Relaxed structures from a DFT study of Au on Cd's site in CdS (P63mc)

They can include metastable forms and reference structures, such as a clean host or a free molecule. Learned potentials proposed many of the starting structures, and made any amorphous part.

A periodic cell (AuCd47S48, charge -1), relaxed in r2SCAN+rVV10:
96
Lattice="0 0 13.4722 12.4308 7.1769 0 0 14.3539 0" pbc="T T T"
Cd 8.264 9.577 0.01
Cd 10.362 20.319 0.009
Au 11.704 9.15 0.628
S 2.107 6.024 2.51
S 6.217 5.977 2.54
S 0.006 9.578 2.545
S 4.157 9.579 2.542
S 2.091 13.134 2.518
S 6.23 13.161 2.546
S 10.351 13.179 2.516
S 4.197 16.752 2.512
S 8.303 16.753 2.541
S 8.275 9.566 2.554
S 10.356 20.328 2.554
S 0.127 2.464 2.727
Cd 10.409 8.404 3.312
Cd 4.134 4.777 3.359
Cd 8.286 4.788 3.376
Cd 0.02 4.897 3.362
Cd 2.083 8.391 3.372
Cd 6.212 8.363 3.377
Cd 0.012 11.976 3.368
Cd 4.159 11.966 3.374
Cd 8.307 11.961 3.367
Cd 2.177 15.505 3.363
Cd 6.238 15.554 3.374
Cd 10.367 15.553 3.372
S 0.012 4.819 5.905
S 4.145 4.784 5.908
S 8.294 4.79 5.918
S 2.081 8.381 5.917
S 6.22 8.374 5.919
S 10.366 8.38 5.884
S 0.018 11.969 5.912
S 4.154 11.969 5.918
S 8.302 11.973 5.911
S 2.106 15.542 5.906
S 6.226 15.557 5.918
S 10.367 15.554 5.916
Cd 0.022 2.406 6.689
Cd 6.216 5.978 6.749
Cd 10.373 5.997 6.732
Cd 0.007 9.577 6.75
Cd 8.304 9.574 6.731
Cd 4.151 2.397 6.771
Cd 2.082 5.987 6.769
Cd 4.152 9.577 6.753
Cd 2.084 13.169 6.772
Cd 6.229 13.163 6.751
Cd 10.375 13.162 6.77
Cd 8.297 16.752 6.754
S 0.075 2.435 9.216
S 2.069 5.982 9.298
S 6.219 5.98 9.286
S 10.371 5.996 9.269
S 0.005 9.579 9.287
S 4.155 9.578 9.289
S 8.301 9.574 9.269
S 2.08 13.181 9.302
S 6.229 13.162 9.288
S 10.384 13.15 9.3
S 4.138 16.74 9.3
S 8.3 16.753 9.29
Cd 10.454 8.432 10.017
Cd 4.141 4.781 10.132
Cd 8.305 4.801 10.12
Cd 2.079 8.375 10.121
Cd 6.236 8.377 10.118
Cd 0.008 11.978 10.125
Cd 4.147 11.975 10.127
Cd 8.305 11.961 10.127
Cd 10.369 15.543 10.127
Cd 6.219 15.559 10.124
Cd 2.068 1.208 10.25
Cd 0.014 4.779 10.243
S 10.227 8.302 12.53
S 1.877 1.285 12.725
S 4.125 4.774 12.66
S 2.048 8.342 12.654
S 6.183 8.368 12.653
S 12.417 11.75 12.72
S 0.009 11.952 12.658
S 4.12 11.962 12.661
S 8.283 11.973 12.659
S 10.343 15.525 12.66
S 6.172 15.551 12.656
S 8.274 19.114 12.655
Cd 4.013 2.34 13.422
Cd 1.964 5.902 13.418
Cd 10.454 13.089 13.425
Cd 2.065 13.268 13.427
Cd 6.194 5.964 13.465
Cd 4.105 9.563 13.469
Cd 6.204 13.158 13.47
Cd 8.262 16.717 13.469
Cd 12.416 16.736 13.469

A periodic cell (AuCd47S48, atomic moments summing to 0.7 μB), relaxed in r2SCAN+rVV10:
96
Lattice="0 0 13.4722 12.4308 7.1769 0 0 14.3539 0" pbc="T T T"
Cd 2.002 5.864 0.018
Cd 6.183 5.956 0.007
Cd 6.168 13.152 0.004
Cd 12.408 16.731 0.019
Au 11.903 9.47 0.382
S 2.122 6.033 2.547
S 6.218 5.983 2.544
S 10.403 6.052 2.485
S 4.195 9.586 2.531
S 8.352 9.574 2.482
S 2.1 13.145 2.504
S 6.235 13.178 2.545
S 10.354 13.193 2.537
S 4.224 16.771 2.514
S 8.33 16.788 2.534
S 0.172 2.538 2.602
S 0.023 9.579 2.558
Cd 8.331 4.843 3.331
Cd 6.277 8.383 3.337
Cd 10.474 8.455 3.305
Cd 0.014 11.99 3.346
Cd 2.207 15.514 3.33
Cd 4.15 4.779 3.408
Cd 0.022 4.947 3.412
Cd 2.122 8.424 3.389
Cd 4.166 11.973 3.376
Cd 8.298 11.954 3.352
Cd 6.276 15.574 3.38
Cd 10.373 15.574 3.395
S -0.001 4.824 5.933
S 4.125 4.783 5.947
S 8.291 4.796 5.872
S 2.083 8.362 5.93
S 6.22 8.375 5.876
S 10.382 8.392 5.855
S 0.019 11.963 5.885
S 4.145 11.963 5.915
S 8.295 11.984 5.892
S 2.094 15.545 5.868
S 10.359 15.55 5.934
S 6.216 15.568 5.919
Cd 0.036 2.411 6.68
Cd 6.22 5.983 6.722
Cd 0.009 9.574 6.737
Cd 4.155 9.569 6.746
Cd 8.288 9.584 6.681
Cd 6.216 13.169 6.737
Cd 8.29 16.767 6.744
Cd 10.372 20.338 6.683
Cd 2.068 5.984 6.821
Cd 2.075 13.172 6.755
Cd 10.354 13.162 6.795
Cd 4.136 16.739 6.782
S 0.044 2.372 9.214
S 8.265 9.58 9.226
S 10.358 20.293 9.227
S 6.199 5.965 9.264
S 4.137 9.545 9.287
S 0.005 9.563 9.275
S 10.39 13.137 9.332
S 2.083 13.165 9.289
S 6.212 13.158 9.275
S 4.103 16.718 9.313
S 8.278 16.739 9.285
S 2.017 5.941 9.358
Cd 10.372 8.365 9.9
Cd 4.135 4.765 10.115
Cd 8.274 4.785 10.109
Cd 2.064 8.358 10.127
Cd 6.223 8.357 10.107
Cd 4.149 11.946 10.108
Cd 0.018 11.961 10.103
Cd 8.282 11.966 10.104
Cd 6.2 15.551 10.119
Cd 10.362 15.553 10.106
Cd 12.405 11.856 10.222
Cd 2.042 15.527 10.246
S 10.341 8.398 12.461
S 8.29 4.801 12.648
S 6.205 8.354 12.643
S 0.01 11.935 12.638
S 4.122 11.91 12.645
S 8.253 11.981 12.639
S 10.332 15.542 12.649
S 1.88 1.244 12.742
S 4.118 4.757 12.653
S 2.016 8.284 12.669
S 6.166 15.55 12.656
S 12.338 11.746 12.78
Cd 4.02 2.336 13.439
Cd 10.392 6.013 13.413
Cd 8.295 9.579 13.406
Cd 2.087 13.207 13.415
Cd 4.096 9.506 13.465
Cd 10.345 13.154 13.468
Cd 8.244 16.744 13.468

A periodic cell (AuCd47S48, charge +3), relaxed in r2SCAN+rVV10:
96
Lattice="0 0 13.4722 12.4308 7.1769 0 0 14.3539 0" pbc="T T T"
Cd 6.168 5.926 0.03
Cd 2.146 6.074 0
Cd 2.08 12.993 0.041
Cd 4.262 16.739 0.016
Cd 10.268 13.181 0.057
Cd 7.848 9.801 0.191
Cd 10.359 19.839 0.198
S 11.615 9.336 0.805
S 2.086 5.971 2.51
S 6.222 5.962 2.533
S 4.167 9.549 2.474
S 2.058 13.075 2.535
S 6.215 13.153 2.487
S 10.312 13.159 2.548
S 4.15 16.747 2.522
S 8.278 16.746 2.482
S 12.424 16.729 2.48
S 8.284 9.553 2.603
S 10.36 20.314 2.611
S 12.38 9.561 2.664
Cd 2.083 8.388 3.311
Cd 4.185 11.92 3.339
Cd 2.204 15.417 3.345
Cd 6.235 15.537 3.343
Cd 10.344 15.581 3.336
Cd 4.155 4.783 3.371
Cd 6.168 8.333 3.39
Cd 0.007 11.886 3.417
Cd 8.246 11.984 3.402
Cd 12.412 12.132 3.405
Cd 8.248 19.086 3.39
Cd 10.2 8.26 3.58
S 2.078 8.384 5.834
S 0.008 4.798 5.907
S 4.147 4.767 5.879
S 6.207 8.344 5.9
S 0.007 11.938 5.919
S 4.163 11.95 5.852
S 8.277 11.963 5.907
S 2.073 15.535 5.854
S 6.227 15.542 5.857
S 10.359 15.56 5.852
S 8.275 19.12 5.902
S 10.369 8.37 6.058
Cd 0.077 2.426 6.74
Cd 2.108 6.015 6.678
Cd 6.204 5.954 6.721
Cd 0.008 9.53 6.705
Cd 4.135 9.567 6.69
Cd 8.213 9.595 6.727
Cd 2.099 13.133 6.67
Cd 6.199 13.169 6.707
Cd 10.344 13.185 6.674
Cd 4.164 16.728 6.677
Cd 8.29 16.721 6.71
Cd 10.353 20.244 6.732
S 2.114 5.996 9.211
S 4.164 9.566 9.222
S 2.088 13.098 9.208
S 6.199 13.164 9.236
S 10.321 13.18 9.212
S 4.166 16.739 9.214
S 8.307 16.742 9.241
S 12.426 16.707 9.234
S 0.094 2.423 9.309
S 6.216 5.954 9.254
S 8.248 9.581 9.286
S 10.364 20.287 9.291
Cd 10.385 8.384 9.419
Cd 12.426 12.068 9.934
Cd 2.093 8.384 10.026
Cd 0.032 11.909 10.018
Cd 8.265 11.995 10.032
Cd 2.167 15.457 9.998
Cd 6.236 15.554 10.04
Cd 4.145 4.762 10.061
Cd 6.183 8.329 10.052
Cd 4.164 11.935 10.069
Cd 10.355 15.552 10.091
Cd 8.262 19.11 10.065
S 12.422 12.171 12.537
S 4.115 4.748 12.604
S 8.253 4.794 12.615
S 6.226 8.297 12.602
S 2.09 8.408 12.568
S 4.174 11.944 12.605
S 0.004 11.95 12.574
S 8.29 11.958 12.586
S 2.231 15.407 12.594
S 6.258 15.541 12.576
S 10.366 15.534 12.623
Au 0.852 2.88 12.834
Cd 0.012 9.538 13.426
Cd 4.159 9.549 13.418
Cd 6.21 13.184 13.437
Cd 8.297 16.733 13.433

A periodic cell (AuCd47S48, charge +2, atomic moments summing to 0.7 μB), relaxed in r2SCAN+rVV10:
96
Lattice="0 0 13.4722 12.4308 7.1769 0 0 14.3539 0" pbc="T T T"
Cd 6.238 5.979 0.02
Cd 2.105 13.053 0.028
Cd 10.307 13.206 0.024
Cd 8.16 9.771 0.248
Cd 10.487 20.093 0.248
S 11.446 8.987 0.642
S 4.098 2.372 2.469
S 2.051 5.931 2.478
S 6.185 5.947 2.536
S 12.205 9.425 2.514
S 4.112 9.531 2.48
S 2.038 13.068 2.528
S 6.19 13.133 2.458
S 10.287 13.143 2.527
S 8.254 16.712 2.475
S 12.417 16.707 2.465
S 8.236 9.537 2.704
S 10.326 20.281 2.704
Cd 12.377 11.981 3.237
Cd 2.07 15.463 3.227
Cd 4.116 4.749 3.345
Cd 2.044 8.335 3.32
Cd 4.158 11.912 3.337
Cd 6.18 15.518 3.311
Cd 10.337 15.557 3.331
Cd 6.103 8.314 3.415
Cd 0.005 11.857 3.431
Cd 8.218 11.989 3.426
Cd 8.199 19.047 3.407
Cd 10.172 8.248 3.671
S 0.001 4.754 5.782
S 2.058 15.54 5.774
S 6.209 15.533 5.849
S 4.137 4.763 5.871
S 6.177 8.329 5.939
S 2.07 8.352 5.855
S 0.012 11.917 5.946
S 4.156 11.932 5.87
S 8.274 11.969 5.942
S 10.358 15.55 5.864
S 8.245 19.098 5.932
S 10.349 8.348 6.161
Cd 2.065 5.96 6.643
Cd 4.134 16.721 6.644
Cd 0.089 2.427 6.714
Cd 0.008 9.507 6.731
Cd 4.111 9.557 6.734
Cd 2.098 13.156 6.65
Cd 6.184 13.17 6.729
Cd 10.388 13.159 6.652
Cd 8.275 16.694 6.731
Cd 6.183 5.941 6.766
Cd 8.177 9.6 6.755
Cd 10.339 20.193 6.756
S 2.107 5.981 9.184
S 2.104 13.127 9.193
S 10.368 13.171 9.194
S 4.173 16.752 9.185
S 0.12 2.44 9.274
S 6.224 5.966 9.296
S 0.029 9.533 9.263
S 4.185 9.559 9.268
S 8.277 9.578 9.322
S 6.218 13.168 9.261
S 8.32 16.754 9.265
S 10.38 20.285 9.321
Cd 10.426 8.388 9.444
Cd 4.133 4.764 10.047
Cd 0.016 4.879 10.016
Cd 2.113 8.35 10.049
Cd 0.065 11.926 10.031
Cd 8.307 12.003 10.029
Cd 2.18 15.484 10.019
Cd 6.231 15.569 10.036
Cd 6.214 8.338 10.123
Cd 4.16 11.949 10.074
Cd 10.376 15.538 10.08
Cd 8.271 19.12 10.125
S 4.197 4.802 12.581
S 0.011 5.006 12.556
S 2.168 8.407 12.578
S 0.033 11.966 12.58
S 4.192 11.96 12.601
S 8.327 11.957 12.579
S 2.272 15.416 12.558
S 6.3 15.588 12.569
S 10.403 15.567 12.607
S 8.38 4.891 12.661
S 6.369 8.376 12.66
Au 0.81 2.844 12.783
Cd 2.17 6.043 13.433
Cd 0.08 9.543 13.407
Cd 4.244 9.569 13.424
Cd 6.244 13.208 13.394
Cd 4.252 16.777 13.421
Cd 8.346 16.801 13.415

A periodic cell (AuCd23S24, charge -1), relaxed in r2SCAN+rVV10 with forces of up to 0.16 eV/Å left:
48
Lattice="8.2872 0 -6.7361 -4.1436 7.1769 -6.7361 4.1436 7.1769 6.7361" pbc="T T T"
Cd 4.156 4.809 -10.138
Cd 6.206 8.386 -10.11
S 4.13 4.774 -7.599
S 6.218 8.349 -7.567
S 2.052 8.377 -7.588
Cd 6.236 5.927 -6.775
Cd 2.054 5.972 -6.785
Cd 4.139 9.566 -6.79
S 4.142 2.401 -4.263
S 8.295 2.414 -4.165
S -2.062 6.001 -4.243
S 2.083 5.989 -4.245
S 6.233 5.98 -4.227
S -0.006 9.579 -4.233
S 4.152 9.581 -4.238
S 8.314 9.584 -4.222
S 6.222 13.177 -4.235
Cd 6.215 1.224 -3.407
Cd 0.008 4.79 -3.382
Cd 4.156 4.782 -3.408
Cd 8.32 4.796 -3.376
Cd 2.073 8.386 -3.416
Cd 6.234 8.38 -3.417
Cd 4.151 11.983 -3.413
Cd 10.378 8.39 -3.297
S 2.037 1.194 -0.893
S -0.017 4.728 -0.87
S 4.121 4.776 -0.867
S 2.065 8.368 -0.877
S 6.22 8.37 -0.875
S -0.03 11.956 -0.862
S 4.121 11.954 -0.874
S 8.289 4.801 -0.833
S 10.488 8.452 -0.804
Cd 2.008 5.953 -0.053
Cd 10.352 6.079 -0.056
Cd 8.358 9.519 -0.08
Cd 2.04 13.179 -0.052
Cd 4.079 2.364 -0.045
Cd 6.191 5.973 -0.046
Cd 0 9.565 -0.026
Cd 4.141 9.557 -0.044
Au 0.308 2.517 0.194
S 2.074 6.02 2.496
S 6.209 5.99 2.495
S 4.136 9.583 2.482
Cd 4.131 4.8 3.333
Cd 6.209 8.398 3.33

A periodic cell (AuCd23S24, charge -1), relaxed in r2SCAN+rVV10 with forces of up to 0.13 eV/Å left:
48
Lattice="8.2872 0 -6.7361 -4.1436 7.1769 -6.7361 4.1436 7.1769 6.7361" pbc="T T T"
Cd 4.153 4.795 -10.113
Cd 6.182 8.386 -10.11
S 4.138 4.772 -7.572
S 2.061 8.37 -7.567
S 6.209 8.358 -7.56
Cd 6.242 5.942 -6.752
Cd -2.083 6.023 -6.763
Cd 2.064 5.971 -6.753
Cd 4.137 9.565 -6.752
S 4.15 2.39 -4.214
S 8.293 2.394 -4.232
S -2.065 5.988 -4.217
S 2.078 5.978 -4.211
S 6.231 5.976 -4.202
S -0.006 9.567 -4.206
S 4.15 9.57 -4.204
S 8.3 9.575 -4.209
S 6.22 13.168 -4.204
Cd 6.251 1.225 -3.381
Cd 8.306 4.744 -3.371
Cd 4.154 4.779 -3.377
Cd 2.07 8.374 -3.381
Cd 6.23 8.37 -3.38
Cd 4.149 11.97 -3.381
Cd 2.08 1.203 -3.34
Cd -0.002 4.787 -3.345
Cd 10.373 8.374 -3.328
S 2.025 1.217 -0.83
S -0.009 4.739 -0.837
S 4.127 4.776 -0.834
S 8.288 4.786 -0.823
S 2.067 8.367 -0.842
S 6.209 8.372 -0.84
S 10.41 8.4 -0.819
S -0.008 11.961 -0.841
S 4.13 11.953 -0.841
Au 0.026 2.414 0.021
Cd 4.096 2.362 -0.022
Cd 2.021 5.952 -0.022
Cd 6.203 5.974 -0.017
Cd 10.362 6.029 -0.019
Cd 8.329 9.532 -0.025
Cd -0.006 9.566 -0.014
Cd 4.137 9.562 0.001
S 2.069 5.99 2.525
S 6.215 5.986 2.525
S 4.151 9.574 2.527
Cd 4.137 4.787 3.353

A periodic cell (AuCd23S24, charge +3), relaxed in HSE06 with forces of up to 0.10 eV/Å left:
48
Lattice="8.2872 0 -6.7361 -4.1436 7.1769 -6.7361 4.1436 7.1769 6.7361" pbc="T T T"
Cd 1.902 8.267 -10.01
S 4.089 4.777 -7.614
S 6.152 8.327 -7.632
S 2.079 8.36 -7.559
Cd 8.214 9.522 -6.841
Cd 2.03 5.989 -6.734
Cd 6.085 5.972 -6.701
Cd 4.135 9.545 -6.734
Cd 0.062 9.552 -6.687
Cd 3.704 2.594 -6.604
Cd 6.177 12.7 -6.594
S 7.447 2.18 -5.969
S -2.142 5.929 -4.256
S 8.22 9.568 -4.278
S 4.122 2.384 -4.196
S 2.079 5.993 -4.218
S 6.143 5.977 -4.217
S -0.026 9.539 -4.189
S 4.121 9.567 -4.222
S 6.184 13.135 -4.187
S 8.223 2.413 -4.123
Cd -0.016 4.832 -3.544
Cd 8.224 4.951 -3.375
Cd -2.002 8.25 -3.4
Cd 2.073 8.371 -3.369
Cd 6.17 8.367 -3.428
Cd 8.261 11.919 -3.388
Cd 4.104 4.785 -3.349
Cd 4.11 11.917 -3.35
S -0.067 4.942 -0.959
S 2.202 1.057 -0.893
S 8.228 4.761 -0.877
S 6.204 8.285 -0.893
S -0.048 11.927 -0.912
S 4.098 4.726 -0.837
S 2.061 8.384 -0.819
S 4.135 11.95 -0.835
Au 0.794 2.842 -0.698
Cd 2.088 5.995 -0.06
Cd 4.168 9.556 -0.091
Cd 6.159 5.923 0.006
Cd 2.011 12.997 -0.01
S 2.051 5.943 2.485
S 6.204 5.919 2.509
S 4.2 9.581 2.492
Cd 2.066 8.394 2.671
Cd 4.131 4.76 3.296
Cd 6.214 8.275 3.278

A periodic cell (AuCd23S24, charge +2, net moment 1 μB), relaxed in HSE06:
48
Lattice="8.2872 0 -6.7361 -4.1436 7.1769 -6.7361 4.1436 7.1769 6.7361" pbc="T T T"
Cd 1.875 8.264 -9.95
S 6.149 8.353 -7.661
S 4.107 4.78 -7.6
S 2.089 8.375 -7.496
Cd 2.04 5.986 -6.732
Cd 6.131 5.986 -6.736
Cd 0.034 9.578 -6.694
Cd 4.155 9.581 -6.728
Cd 6.219 12.788 -6.566
Cd 3.891 2.585 -6.544
S 7.302 1.901 -6.036
S 8.207 9.57 -4.312
S 8.091 2.313 -4.18
S -2.157 5.924 -4.24
S 2.072 5.986 -4.214
S 6.138 5.978 -4.232
S -0.056 9.538 -4.18
S 4.12 9.558 -4.204
S 4.081 2.383 -4.117
S 6.151 13.115 -4.14
Cd -0.026 4.826 -3.503
Cd 8.202 4.84 -3.454
Cd -2.105 8.287 -3.456
Cd 2.046 8.365 -3.377
Cd 6.183 8.357 -3.412
Cd 8.25 11.909 -3.379
Cd 4.099 4.793 -3.331
Cd 4.07 11.909 -3.326
S -0.036 4.992 -0.969
S 2.23 1.069 -0.887
S 8.294 4.787 -0.916
S 6.315 8.336 -0.875
S -0.039 11.947 -0.914
S 4.169 4.769 -0.82
S 2.103 8.403 -0.82
S 4.127 11.961 -0.817
Au 0.77 2.845 -0.702
Cd 2.107 5.983 -0.087
Cd -0.061 9.528 -0.15
Cd 4.233 9.561 -0.1
Cd 6.237 5.955 -0.012
Cd 2.001 13.059 0.003
S 2.027 5.932 2.47
S 6.19 5.928 2.498
S 4.179 9.58 2.468
Cd 2.054 8.386 2.629
Cd 4.113 4.767 3.284
Cd 6.165 8.282 3.334

A periodic cell (AuCd23S24, net moment 1 μB), relaxed in HSE06 with forces of up to 0.11 eV/Å left:
48
Lattice="8.2872 0 -6.7361 -4.1436 7.1769 -6.7361 4.1436 7.1769 6.7361" pbc="T T T"
Cd 4.146 4.799 -10.126
S 4.101 4.769 -7.585
S 6.193 8.333 -7.581
S 2.037 8.363 -7.584
Cd 6.194 5.935 -6.757
Cd 4.12 9.556 -6.76
Cd 2.033 5.96 -6.736
Au 7.881 2.24 -6.429
S 4.146 2.365 -4.21
S -2.041 5.95 -4.203
S 2.04 5.953 -4.188
S 6.2 5.979 -4.214
S 0.043 9.566 -4.225
S 4.15 9.579 -4.221
S 8.281 9.587 -4.246
S 6.238 13.201 -4.244
S 8.402 2.477 -4.141
Cd 6.262 1.238 -3.389
Cd 4.135 4.766 -3.388
Cd -1.984 8.335 -3.382
Cd 2.099 8.354 -3.38
Cd 6.224 8.378 -3.409
Cd 4.166 11.987 -3.415
Cd 2.067 1.19 -3.28
Cd -0.011 4.715 -3.311
Cd 8.292 4.882 -3.335
S 10.33 8.397 -0.985
S 6.204 8.344 -0.874
S -0.002 11.941 -0.858
S 4.124 11.937 -0.873
S 1.912 1.203 -0.763
S -0.094 4.584 -0.758
S 4.118 4.74 -0.849
S 8.281 4.797 -0.81
S 2.039 8.28 -0.839
Cd 10.385 6.005 -0.05
Cd 4.118 9.532 -0.069
Cd 4.045 2.327 -0.035
Cd 1.995 5.856 -0.031
Cd 6.17 5.963 -0.007
Cd -0.017 9.546 -0.049
Cd 8.256 9.554 -0.018
Cd 2.074 13.166 -0.029
S 2.088 5.975 2.503
S 6.224 6 2.527
S 4.192 9.56 2.465
Cd 2.103 8.398 3.204
Cd 4.165 4.779 3.342

A periodic cell (AuCd23S24, charge -1), relaxed in HSE06:
48
Lattice="8.2872 0 -6.7361 -4.1436 7.1769 -6.7361 4.1436 7.1769 6.7361" pbc="T T T"
Cd 4.203 4.799 -10.149
S 4.157 4.785 -7.613
S 6.247 8.338 -7.608
S 2.05 8.359 -7.63
Cd 6.316 5.911 -6.826
Cd 2.074 5.972 -6.796
Cd -2.049 6.055 -6.824
Cd 4.141 9.53 -6.844
Cd 6.243 13.128 -6.787
Au 7.615 1.978 -6.188
S -2.004 5.958 -4.263
S 2.108 5.98 -4.255
S 6.246 5.998 -4.264
S 0.079 9.578 -4.277
S 4.195 9.58 -4.29
S 8.343 9.588 -4.274
S 4.159 2.383 -4.24
S 6.258 13.149 -4.246
S 8.426 2.451 -4.058
Cd 6.281 1.22 -3.462
Cd 6.27 8.391 -3.451
Cd 4.188 4.781 -3.422
Cd 8.347 4.887 -3.413
Cd -1.942 8.332 -3.417
Cd 2.138 8.374 -3.441
Cd 4.172 11.969 -3.44
Cd 2.105 1.197 -3.298
Cd 0.051 4.781 -3.321
S 10.24 8.291 -0.988
S 4.163 4.773 -0.888
S 8.293 4.769 -0.872
S 2.089 8.341 -0.901
S 6.21 8.365 -0.917
S 0.03 11.951 -0.903
S 4.147 11.957 -0.906
S 1.951 1.243 -0.82
S 0.01 4.632 -0.841
Cd 4.06 2.341 -0.106
Cd 2.01 5.909 -0.114
Cd 6.218 5.978 -0.058
Cd 0.024 9.563 -0.079
Cd 4.148 9.564 -0.082
Cd 8.273 9.566 -0.041
S 2.135 6.025 2.448
S 4.242 9.602 2.435
S 6.253 6.006 2.48
Cd 2.187 8.429 3.234
Cd 4.18 4.792 3.29

A periodic cell (AuCd23S24, net moment 1 μB), relaxed in HSE06:
48
Lattice="8.2872 0 -6.7361 -4.1436 7.1769 -6.7361 4.1436 7.1769 6.7361" pbc="T T T"
S 4.123 4.775 -7.617
S 6.223 8.336 -7.619
S 2.078 8.368 -7.623
Cd 6.208 5.943 -6.785
Cd 2.054 5.969 -6.772
Cd 4.155 9.565 -6.795
Au 7.951 2.295 -6.5
S 4.183 2.37 -4.251
S 0.075 9.567 -4.261
S 4.181 9.582 -4.254
S 8.315 9.591 -4.276
S 6.273 13.212 -4.278
S 8.429 2.481 -4.192
S -2.013 5.955 -4.236
S 2.066 5.955 -4.223
S 6.226 5.981 -4.245
Cd 4.2 11.994 -3.453
Cd 6.301 1.25 -3.429
Cd 0.015 4.711 -3.354
Cd 4.159 4.766 -3.424
Cd 8.317 4.878 -3.363
Cd -1.958 8.344 -3.423
Cd 2.129 8.357 -3.412
Cd 6.255 8.382 -3.442
Cd 8.317 11.981 -3.422
Cd 2.114 1.185 -3.314
S 10.376 8.418 -1.005
S 4.14 4.739 -0.884
S 2.07 8.284 -0.87
S 6.236 8.343 -0.907
S 0.028 11.941 -0.888
S 4.152 11.936 -0.91
S 1.96 1.199 -0.803
S -0.07 4.59 -0.794
S 8.315 4.81 -0.839
Cd 4.083 2.323 -0.074
Cd 2.027 5.859 -0.055
Cd 10.421 6.021 -0.083
Cd 0.011 9.547 -0.077
Cd 4.152 9.534 -0.1
Cd 8.291 9.556 -0.058
Cd 2.104 13.166 -0.059
Cd 6.193 5.963 -0.041
S 4.23 9.556 2.436
S 2.115 5.978 2.477
S 6.25 5.997 2.491
Cd 2.138 8.401 3.184
Cd 4.194 4.778 3.313

A periodic cell (AuCd23S24, charge +1, net moment 2 μB), relaxed in HSE06 with forces of up to 0.16 eV/Å left:
48
Lattice="8.2872 0 -6.7361 -4.1436 7.1769 -6.7361 4.1436 7.1769 6.7361" pbc="T T T"
S 4.12 4.776 -7.576
S 2.056 8.377 -7.588
S 6.182 8.394 -7.616
Cd 4.175 2.4 -6.724
Cd 2.054 5.974 -6.728
Cd 6.136 6.023 -6.726
Cd 8.28 9.541 -6.739
Cd 4.123 9.587 -6.721
Cd 6.242 13.136 -6.749
S 8.271 2.464 -4.323
S 4.148 2.397 -4.191
S -2.058 5.976 -4.177
S 2.044 5.98 -4.183
S 6.192 6.008 -4.202
S 0.002 9.563 -4.227
S 4.149 9.581 -4.197
S 8.31 9.563 -4.192
S 6.231 13.177 -4.221
Cd 6.215 1.203 -3.382
Cd 4.131 4.799 -3.379
Cd 8.272 4.852 -3.38
Cd -2.068 8.383 -3.416
Cd 2.081 8.377 -3.372
Cd 6.223 8.396 -3.366
Cd 0.017 11.947 -3.382
Cd 4.158 11.979 -3.385
Cd 8.285 11.964 -3.378
Cd 0.001 4.761 -3.328
S 8.29 4.803 -0.85
S 1.994 1.122 -0.834
S 4.113 4.762 -0.841
S 2.068 8.343 -0.833
S 6.262 8.36 -0.83
S 10.487 8.417 -0.805
S -0.002 11.926 -0.844
S 4.15 11.946 -0.849
S -0.068 4.74 -0.729
Au 0.076 2.401 -0.032
Cd 4.101 2.37 -0.022
Cd 2.068 5.969 0.025
Cd 6.188 5.963 -0.014
Cd 4.163 9.55 -0.033
Cd 2.073 13.071 0.017
S 6.219 5.972 2.52
S 4.173 9.582 2.512
S 2.086 5.995 2.558
Cd 2.12 8.398 3.335
Cd 6.22 8.353 3.335

A periodic cell (AuCd23S24, charge +3, net moment 2 μB), relaxed in HSE06 with forces of up to 0.15 eV/Å left:
48
Lattice="8.2872 0 -6.7361 -4.1436 7.1769 -6.7361 4.1436 7.1769 6.7361" pbc="T T T"
Cd 1.753 8.198 -9.911
S 4.121 4.781 -7.619
S 6.156 8.377 -7.618
S 2.038 8.334 -7.489
Cd 2.05 5.951 -6.714
Cd 6.129 6.003 -6.747
Cd 4.1 9.533 -6.74
Cd 0.015 9.584 -6.696
Cd 3.716 2.594 -6.623
Cd 6.162 12.654 -6.598
S 7.458 1.967 -5.811
S -2.145 5.96 -4.264
S 6.154 5.962 -4.251
S 8.217 9.576 -4.286
S 4.109 2.396 -4.21
S 2.078 5.983 -4.206
S -0.008 9.574 -4.192
S 4.125 9.565 -4.231
S 6.179 13.124 -4.196
S 8.131 2.326 -3.986
Cd -0.028 4.823 -3.535
Cd 6.172 8.354 -3.453
Cd 8.26 5.035 -3.387
Cd -1.906 8.245 -3.359
Cd 2.076 8.365 -3.387
Cd 8.268 11.928 -3.394
Cd 4.108 4.784 -3.346
Cd 4.105 11.908 -3.349
S -0.054 4.965 -0.984
S 2.212 1.083 -0.93
S 8.221 4.742 -0.908
S 6.222 8.29 -0.918
S -0.032 11.966 -0.905
S 4.14 4.752 -0.844
S 2.063 8.393 -0.839
S 4.145 11.951 -0.841
Au 0.698 2.803 -0.646
Cd 2.096 5.985 -0.12
Cd -0.044 9.558 -0.112
Cd 4.174 9.553 -0.121
Cd 6.179 5.943 0.009
Cd 2.042 13.059 -0.028
S 2.078 5.943 2.442
S 4.183 9.59 2.448
S 6.222 5.943 2.506
Cd 2.062 8.396 2.631
Cd 4.153 4.789 3.306
Cd 6.184 8.311 3.273

A periodic cell (AuCd23S24, charge +3), relaxed in HSE06:
48
Lattice="8.2872 0 -6.7361 -4.1436 7.1769 -6.7361 4.1436 7.1769 6.7361" pbc="T T T"
Cd 1.875 8.254 -9.99
S 4.093 4.787 -7.61
S 6.158 8.352 -7.614
S 2.062 8.351 -7.545
Cd 4.114 9.555 -6.753
Cd 2.03 5.97 -6.717
Cd 6.076 6.006 -6.701
Cd 0.046 9.562 -6.68
Cd 3.746 2.588 -6.609
Cd 6.172 12.697 -6.592
S 7.509 2.025 -5.958
S 8.222 9.579 -4.274
S 4.116 2.381 -4.192
S -2.14 5.945 -4.236
S 2.074 5.978 -4.203
S 6.138 5.979 -4.215
S -0.028 9.55 -4.186
S 4.111 9.566 -4.235
S 6.178 13.133 -4.184
S 8.237 2.393 -4.12
Cd -0.029 4.823 -3.529
Cd 8.223 4.938 -3.4
Cd -2.004 8.268 -3.378
Cd 2.068 8.368 -3.389
Cd 6.168 8.37 -3.443
Cd 4.104 11.908 -3.351
Cd 8.259 11.934 -3.387
Cd 4.112 4.776 -3.349
S 2.194 1.061 -0.896
S 8.223 4.769 -0.896
S -0.084 4.945 -0.943
S 6.227 8.291 -0.905
S -0.041 11.95 -0.91
S 4.105 4.73 -0.838
S 2.064 8.393 -0.833
S 4.125 11.953 -0.837
Au 0.792 2.85 -0.682
Cd 2.087 6.002 -0.086
Cd -0.056 9.548 -0.102
Cd 4.182 9.553 -0.108
Cd 6.165 5.934 0.005
Cd 2.019 13.013 0.01
S 2.051 5.932 2.466
S 6.205 5.922 2.508
S 4.193 9.581 2.479
Cd 2.061 8.383 2.658
Cd 4.133 4.771 3.301
Cd 6.199 8.282 3.27
